Simulation summary

| Formula | Space group | System | measured | Method | Remark | Heat of formation [eV/atom] |
|---|---|---|---|---|---|---|
| GeMg₂O₆Ti | Amm2, #38 | superlattice with a 2 + 2 repeat | - | GGA-PBEsol | - | -2.53 |
| TiNbC | P3m1 | 1 + 1 superlattice | - | PBEsol+D3(BJ)-ATM | - | -0.59 |
| Fe₂GaNi inverse Heusler alloy | - | - | - | DFT-LDA | - | -0.18 |
| orthorhombic palladium monosilicide | - | - | formation enthalpy = -57.7 kJ/mol, or -0.299 eV/atom (298 K) | SCAN | doubtful: it includes the strain energy of another functional's geometry | -0.58 |
| IrGe | Pnma | - | formation enthalpy = -66.21 kJ/mol (direct synthesis calorimetry) | GGA-PBEsol | - | -0.34 |
| As₄BeGeHgSi | P2, #3 | superlattice with a 2 + 2 repeat | - | GGA-PBEsol | - | -0.05 |
| AgGeY | P6₃/mmc, #194 | - | - | r²SCAN+SOC | - | -0.66 |
| AlAsRb | C2/m, #12 | - | - | DFT-LDA | doubtful: it includes the strain energy of another functional's geometry | -0.47 |